Simulation summary

With r2SCAN, we obtain for NiVTe2 (P-3m1) a shear modulus of 30 GPa and a Young's modulus of 77 GPa.
With r2SCAN, we obtain for ordered AlSb0.125As0.875 (F-43m) a volume of 23.7 Å³/atom.
Calculations on Ti4Mo2Si5 (Ibam) with r2SCAN yield a volume of 14.7 Å³/atom.
Calculations on Zr2AlN MAX phase with r2SCAN yield a density of 5.66 g/cm³, an energy above competing phases of 58 meV/atom, a cohesive energy of 6.14 eV/atom and a states at Fermi level of 0.37 per eV per atom.
With revTPSS, we obtain for Ca2Pd9As3 (C2/c) a volume of 16.4 Å³/atom.
With r2SCAN, we obtain for post-perovskite NaIrO3 a bulk modulus of 112 GPa.
Calculations on YHf3BN3 (Pm-3m) with r2SCAN yield a shear modulus of 175 GPa and a Young's modulus of 416 GPa.
With the study of adsorption in HSE06+D4 (starting from r2SCAN's structures), we obtain for SmMgAu(11-21) surface (P-62m) an adsorption energy of H by HSE06+D4 of -1.07 eV.
With HSE06+D3, we obtain for ThHOCl (P-3m1) a volume of 16.6 Å³/atom.
With r2SCAN+rVV10, we obtain for Y2AgS (Cmcm) a density of 5.79 g/cm³, an energy above competing phases of 6 meV/atom, a cohesive energy of 5.04 eV/atom and a states at Fermi level of 0.49 per eV per atom.
With r2SCAN, from the Fermi surface, we obtain for YCu4Si2 (Cmmm) a mean plasma frequency of 6.13 eV.
With r2SCAN+rVV10, we obtain for Zr6CuO (P-1) a volume of 19.0 Å³/atom.
Calculations on ordered PbZr0.4Ti0.6O3 (Amm2) with HSE06 yield a magnetic moment of 0.00 μB/atom.
Calculations on ZnV2O4 (I41/a) with r2SCAN+U yield a volume of 10.6 Å³/atom. When ZnV2O4 (Fd-3m) is measured, the volume is 10.62 Å³/atom (diffraction).
Calculations on Nb4N5 (I4/m) with r2SCAN yield a shear modulus of 171 GPa and a Young's modulus of 429 GPa.
With RPBE, we obtain for NdPd2Ge(101) surface (Pnma) (remark: on (101), S next to Nd and Pd, H to Ge) an energy of H2S's fragments side by side in RPBE of -1.38 eV.
Calculations on the N interstitial in ordered Sn0.5Ge0.25Si0.25 (I-42d) with r2SCAN (remark: may include the filling of a band) yield a binding energy of one added N atom of -1.36 eV.
Calculations on Th2Co2Tl (P4/mbm) with r2SCAN yield a formation energy of -0.15 eV/atom.
With r2SCAN+rVV10, we obtain for Sr3GeO(100) surface (Pnma) an ionization potential of 1.95 eV.
Calculations on Al2Te3 (Cc) with r2SCAN yield a volume of 32.6 Å³/atom.
Calculations on ordered TiGe0.25Si1.75 (P-1) with r2SCAN+rVV10 yield a shear modulus of 113 GPa and a Young's modulus of 265 GPa.
With learned potential, on a structure that it relaxed and DFT didn't, we obtain for V2Fe3Pt3(001) surface (P4/mmm) (slab: large) an adsorption energy of O by a learned potential, on a structure that it relaxed and DFT didn't of -1.09 eV.
Calculations on the (112) surface of NbRuP (Pnma) with r2SCAN yield a work function of 4.43 eV.
With r2SCAN, we obtain for Ca47FeSn16O16 (Cm) a volume of 22.3 Å³/atom.